Calculated properties

Formula	Symmetry	Functional	Volume [Å³/atom]	measured
rock-salt ScN	Fm-3m	rev-vdW-DF2	11.4	volume 10.94 Å³/atom (diffraction)